Calculated properties

- Li8H6O6BrCl (Pm): PBE mean atomic volume 11.9 Å3/atom
- B1 cadmium sulfide: LDA mean atomic volume 19.0 Å3/atom; vs lab value: CdS (F-43m): volume 24.81 Å³/atom (diffraction)
- SnSi₂Ge₃ (I-4m2): PET-OMat-S (machine-learned potential) mean atomic volume 24.4 Å3/atom
- Rb3Au3Sb2 (R-3m): r2SCAN+D3(BJ) mean atomic volume 32.4 Å3/atom; vs lab value: volume 32.49 Å³/atom (diffraction)